Lattice constant c: calculated and measured

α-KHF2
- calculated, DFT (r2SCAN): 6.711 Å
- calculated, PBE0: 6.847 Å
- calculated, DFT (LDA): 6.513 Å
- calculated, hybrid DFT (HSE06): 6.84 Å
- calculated, DFT (PBE): 6.925 Å
- expt.: 6.824 Å (tetragonal)
- expt.: 6.82 Å (F5_2 type)

YbAu2Si2 (I4/mmm)
- calculated, DFT (r2SCAN): 10.06 Å
- expt.: 10.05 Å (ThCr2Si2 type, X-ray powder diffraction)

YNiB4 (I4/mmm)
- calculated, DFT (PBE): 8.517 Å
- calculated, DFT (r2SCAN): 8.508 Å
- expt.: 8.526 Å (298 K)

Ce2Pd2Cd (P4/mbm)
- calculated, DFT (PBEsol): 3.764 Å
- expt.: 3.933 Å (X-ray diffraction)